Compound  Space group  System  Method  Volume [Å³ per atom]  lab value
tantalum chromium phosphide TaCrP₈  C2  -  AM05  16  -
barium strontium zirconium oxide BaSr₂Zr₃O₉  Cmmm  -  DFT-PBE  15  -
cesium tetrachloromercurate  P2₁  -1.6% equibiaxial strain in (010)  PET-OMat-S (machine-learned potential)  40  unstrained Cs2HgCl4 (Pnma): volume = 35.14 Å³/atom (diffraction)
lithium silver fluoride LiAgF₂  R3̄m  -  PBE+D3  12  -
Ga₂TeSe  P6₃mc  -  DFT (LDA)  26  -
HfZrTiN3  P3m1  -  DFT-PBE  11  -
antifluorite lithium telluride  Fm3̄m  -  DFT-PBEsol  22  volume = 22.93 Å³/atom (diffraction)
Cs₂Sn₄Cl₅Br₅  Cm  uniaxial strain ∥ [100]: -2.4%  DFT-PBE  35  -
indium aluminum nitride InAlN₂  P3m1  uniaxial strain ∥ [0001]: +2%  WC  13  -
In₄PAs₂Sb  Pmm2  -  GFN1-xTB (tight binding)  29  -
Ge₂SbScO₅  P3m1  -  rev-vdW-DF2  15  -
NbMo3N4  P-6m2  +0.5% biaxial strain in the (0001) plane  DFT-PBE  10  -